DFT results

We ran RPA@r²SCAN on delta-SnAu (P63/mmc) (remark: doubtful: it includes the strain energy of another functional's geometry) and found that its formation energy is -0.1 eV/atom. Experimentally, SnAu (P63/mmc) has a formation enthalpy of -30.5 kJ/mol (at 273 K, by metal solution calorimetry).
We ran vdW-DF-cx on Ti2CoVSi2 (R3m) (remark: doubtful: it includes the strain energy of another functional's geometry) and found that its formation energy is -0.5 eV/atom.
When HfNb2NiSi4 (Pm) is calculated with WC (remark: doubtful: it includes the strain energy of another functional's geometry), the formation energy is -0.5 eV/atom.
We ran DFT (r2SCAN) on In2Al3As3Bi2 (Imm2) and found that its formation energy is -0.3 eV/atom.